First-principles data

face-centered cubic cobalt / r²SCAN (remark: metallic, and in good metals electrons carry most of the heat) / κe at 300 K (Wiedemann–Franz, PBEsol): 350 W m-1 K-1 / B/G: 1.97 / longitudinal acoustic velocity: 6.28 km s⁻¹ / transverse acoustic velocity: 3.45 km s⁻¹ / mean sound speed: 3.85 km s⁻¹ / Debye characteristic temperature: 518 K / minimum lattice thermal conductivity: 1.5 W m-1 K-1 [lab value: Debye temperature 410 K (cubic); Co (P63/mmc): longitudinal speed of sound 5.73 km/s (polycrystal), transverse speed of sound 3000 m/s]
PtCu [P4/mmm] / r²SCAN (remark: metallic, and in good metals electrons carry most of the heat) / electronic thermal conductivity from the Wiedemann–Franz law at 300 K: 120 W m-1 K-1 / B/G: 3.34 / longitudinal acoustic velocity: 4.34 km s⁻¹ / transverse acoustic velocity: 2.01 km s⁻¹ / mean sound speed: 2.26 km s⁻¹ / Debye characteristic temperature: 283 K / minimum lattice thermal conductivity: 0.82 W m-1 K-1 [lab value: PtCu (R-3m): Debye temperature 313.6 K (calorimetric, specific heat below 30 K)]
intermetallic SrAg [#62] / r²SCAN (remark: metallic, and in good metals electrons carry most of the heat) / electronic thermal conductivity from the Wiedemann–Franz law at 300 K: 38 W m-1 K-1 / B/G: 2.15 / longitudinal acoustic velocity: 3.10 km s⁻¹ / transverse acoustic velocity: 1.66 km s⁻¹ / mean sound speed: 1.86 km s⁻¹ / Debye characteristic temperature: 175 K / minimum lattice thermal conductivity: 0.36 W m-1 K-1
intermetallic HfZrMoPt [#99] / r²SCAN (remark: metallic, and in good metals electrons carry most of the heat) / electronic thermal conductivity from the Wiedemann–Franz law at 300 K: 39 W m-1 K-1 / B/G: 3.00 / longitudinal acoustic velocity: 4.47 km s⁻¹ / transverse acoustic velocity: 2.15 km s⁻¹ / mean sound speed: 2.41 km s⁻¹ / Debye characteristic temperature: 273 K / minimum lattice thermal conductivity: 0.70 W m-1 K-1
zirconium nickel phosphide ZrNi4P2 [#136] / r²SCAN (remark: metallic, and in good metals electrons carry most of the heat) / electronic thermal conductivity from the Wiedemann–Franz law at 300 K: 17 W m-1 K-1 / B/G: 2.36 / longitudinal acoustic velocity: 6.59 km s⁻¹ / transverse acoustic velocity: 3.43 km s⁻¹ / mean sound speed: 3.84 km s⁻¹ / Debye characteristic temperature: 499 K / minimum lattice thermal conductivity: 1.4 W m-1 K-1
barium gold indium germanide BaAuInGe2 [#107] / r²SCAN (remark: metallic, and in good metals electrons carry most of the heat) / electronic thermal conductivity from the Wiedemann–Franz law at 300 K: 42 W m-1 K-1 / B/G: 2.20 / longitudinal acoustic velocity: 3.55 km s⁻¹ / transverse acoustic velocity: 1.89 km s⁻¹ / mean sound speed: 2.11 km s⁻¹ / Debye characteristic temperature: 216 K / minimum lattice thermal conductivity: 0.48 W m-1 K-1
YIrPO [P4/nmm] / r²SCAN (remark: metallic, and in good metals electrons carry most of the heat) / electronic thermal conductivity from the Wiedemann–Franz law at 300 K: 16 W m-1 K-1 / B/G: 2.21 / longitudinal acoustic velocity: 4.94 km s⁻¹ / transverse acoustic velocity: 2.62 km s⁻¹ / mean sound speed: 2.93 km s⁻¹ / Debye characteristic temperature: 350 K / minimum lattice thermal conductivity: 0.91 W m-1 K-1
Zr5Sb3As [#193] / r²SCAN (remark: metallic, and in good metals electrons carry most of the heat) / electronic thermal conductivity from the Wiedemann–Franz law at 300 K: 9.7 W m-1 K-1 / B/G: 2.08 / longitudinal acoustic velocity: 5.00 km s⁻¹ / transverse acoustic velocity: 2.71 km s⁻¹ / mean sound speed: 3.02 km s⁻¹ / Debye characteristic temperature: 324 K / minimum lattice thermal conductivity: 0.75 W m-1 K-1
magnesium copper germanide Mg2Cu3Ge [#166] / r²SCAN (remark: metallic, and in good metals electrons carry most of the heat) / electronic thermal conductivity from the Wiedemann–Franz law at 300 K: 89 W m-1 K-1 / B/G: 1.60 / longitudinal acoustic velocity: 5.60 km s⁻¹ / transverse acoustic velocity: 3.27 km s⁻¹ / mean sound speed: 3.62 km s⁻¹ / Debye characteristic temperature: 442 K / minimum lattice thermal conductivity: 1.1 W m-1 K-1
vanadium tungsten silicide V6WSi [#200] / r²SCAN (remark: metallic, and in good metals electrons carry most of the heat) / κe at 300 K (Wiedemann–Franz, PBEsol): 11 W m-1 K-1 / B/G: 2.50 / longitudinal acoustic velocity: 6.35 km s⁻¹ / transverse acoustic velocity: 3.24 km s⁻¹ / mean sound speed: 3.63 km s⁻¹ / Debye characteristic temperature: 455 K / minimum lattice thermal conductivity: 1.3 W m-1 K-1
Ti6GeSi2 [#189] / r²SCAN (remark: metallic, and in good metals electrons carry most of the heat) / electronic thermal conductivity from the Wiedemann–Franz law at 300 K: 18 W m-1 K-1 / B/G: 1.70 / longitudinal acoustic velocity: 7.32 km s⁻¹ / transverse acoustic velocity: 4.20 km s⁻¹ / mean sound speed: 4.67 km s⁻¹ / Debye characteristic temperature: 553 K / minimum lattice thermal conductivity: 1.4 W m-1 K-1
CoInSb [F-43m] / r²SCAN (remark: metallic, and in good metals electrons carry most of the heat) / electronic thermal conductivity from the Wiedemann–Franz law at 300 K: 38 W m-1 K-1 / B/G: 1.84 / longitudinal acoustic velocity: 3.93 km s⁻¹ / transverse acoustic velocity: 2.21 km s⁻¹ / mean sound speed: 2.46 km s⁻¹ / Debye characteristic temperature: 272 K / minimum lattice thermal conductivity: 0.64 W m-1 K-1